Task: estimate the HSE06@PBE result for a 2D form of antimony telluride (Sb2Te3).
Answer: calculated band-gap energy 1.03 eV

Task: estimate the DFT (PBEsol) result for Be4MnZn (F-43m).
Answer: calculated band-gap energy 0.00 eV

Task: estimate the LAK result for Si3GeSn2 (Imm2) (+2% biaxial strain in the (001) plane) (remark: doubtful: so small a gap may close between the k-points).
Answer: calculated band-gap energy 0.09 eV

Task: estimate the DFT-LDA result for BaSrZrSnO6 (F-43m) (+1% biaxial strain in the (001) plane).
Answer: calculated band-gap energy 4.45 eV

Task: estimate the HSE06 hybrid DFT result for a sheet of ZrSSe.
Answer: calculated band-gap energy 1.41 eV

Task: estimate the PBE0 result for tetragonal NbBa2InO6 (P4/mmm) (at 1.5 GPa).
Answer: calculated band-gap energy 2.02 eV

Q: What does DFT (PBEsol) give for monoclinic AlGa2InO6 (Cm)?
A: The calculated band-gap energy is 1.96 eV.

Task: estimate the HSE06@PBE result for orthorhombic Pt3Cs2S2Se2 (Fmm2) (+2% biaxial strain in the (001) plane, other dimensions held).
Answer: calculated band-gap energy 2.48 eV

Task: estimate the DFT (PBE) result for orthorhombic ruthenium ditelluride.
Answer: calculated band-gap energy 0.34 eV
As measured, RuTe2 (Pa-3) has a band gap of 0.39 eV (single crystal, optical absorption).

Task: estimate the r2SCAN meta-GGA result for cubic gold(I) sulfide (Au2S) (Pn-3m).
Answer: calculated band-gap energy 2.43 eV

Q: What does PBEsol0 give for tetragonal Na5Cl4Br (I4/mmm) (on the lattice of Ag5Cl4Br)?
A: The calculated band-gap energy is 7.01 eV.

Q: What does DFT-LDA give for a 2D form of GeAs2STe3?
A: The calculated band-gap energy is 0.32 eV.

Q: What does HSE06@PBE give for matlockite-type SrFCl?
A: The calculated band-gap energy is 7.33 eV.

Task: estimate the HSE06@PBE result for Na2SnCSiO7 (P21/m).
Answer: calculated band-gap energy 5.15 eV

Q: What does HSE06@PBE give for rhombohedral SiGe (R-3m)?
A: The calculated band-gap energy is 0.96 eV.
As measured, Si0.5Ge0.5 (alloy, amorphous) has an optical gap of 1.45 eV (film, hydrogenated a-Si,Ge:H, about 50 at.% Ge, glow discharge, Tauc plot).

Q: What does GLLB-SC give for SnGeSe2 (R3m) (remark: doubtful)?
A: The calculated band-gap energy is 0.56 eV.

Task: estimate the DFT (PBE) result for PtCd2Zn (P4/mmm) (-2% uniaxial strain along [001]).
Answer: calculated band-gap energy 0.00 eV

Q: What does HSE06 hybrid DFT give for orthorhombic AlInAsSb (Pmm2)?
A: The calculated band-gap energy is 0.59 eV.

Task: estimate the r2SCAN meta-GGA result for rhombohedral SnKS2 (R-3m).
Answer: calculated band-gap energy 0.00 eV

Task: estimate the DFT (PBE) result for OsNBr (P-6m2).
Answer: calculated band-gap energy 0.00 eV

Task: estimate the DFT (PBE) result for Zr2SC MAX phase (P6_3/mmc).
Answer: calculated band-gap energy 0.00 eV
Experiment gives Zr2SC (P63/mmc) a band gap of 0 eV (211 MAX phase, hexagonal, metallic, no gap).

Task: estimate the PBE0 result for Na2CsScF6 (I4/m).
Answer: calculated band-gap energy 7.76 eV

Q: What does HSE06@PBE give for rhombohedral GaInO3 (R32) (+1.5% shear strain between [0001] and [1-100]) (remark: doubtful: the step to a band edge, which was taken from another method's bands, may not hold here)?
A: The calculated band-gap energy is 2.93 eV.
As measured, unstrained GaInO3 (β-Ga2O3 type, C2/m) has a band gap of 3.3 eV (approximate).

Q: What does DFT (PBE) give for MgZnO2 (R-3m) (-0.8% uniaxial strain along [1-100])?
A: The calculated band-gap energy is 2.66 eV.
Experimentally, Mg0.5Zn0.5O (alloy) has a band gap of 4.5 eV (film, metastable solid solution).

Task: estimate the PBE+D3(BJ) result for hexagonal MoWS2Se2 (P-6m2) (-1% uniaxial strain along [1-100]).
Answer: calculated band-gap energy 0.83 eV
In experiments on MoWS2Se2 (alloy, P63/mmc), the optical gap is 1.74 eV (nanostructure, UV-Vis absorbance).

Task: estimate the HSE06 hybrid DFT result for TaS4 (P4/mcc).
Answer: calculated band-gap energy 0.00 eV

Task: estimate the DFT (PBEsol) result for EuNb2O6 (P4/mmm) (+2% uniaxial strain along [001], other dimensions held).
Answer: calculated band-gap energy 0.00 eV

Task: estimate the revPBE result for Ge3Si3N8 (P-6).
Answer: calculated band-gap energy 3.11 eV

Q: What does PBE0@PBE give for monoclinic lanthanum lutetium oxide (LaLuO3) (P2_1/m)?
A: The calculated band-gap energy is 6.70 eV.
Experiment gives LaLuO3 (Pnma) an optical gap of 5.6 eV (at an unstated temperature, on a single crystal).

Q: What does PBE0 give for Ge2SiN4 (R3m)?
A: The calculated band-gap energy is 3.87 eV.

Q: What does DFT-LDA give for NbMo5 (Cmmm) (+1% biaxial strain in the (001) plane)?
A: The calculated band-gap energy is 0.00 eV.

Q: What does HSE06@PBE give for GaAl2P2As (P3m1)?
A: The calculated band-gap energy is 2.16 eV.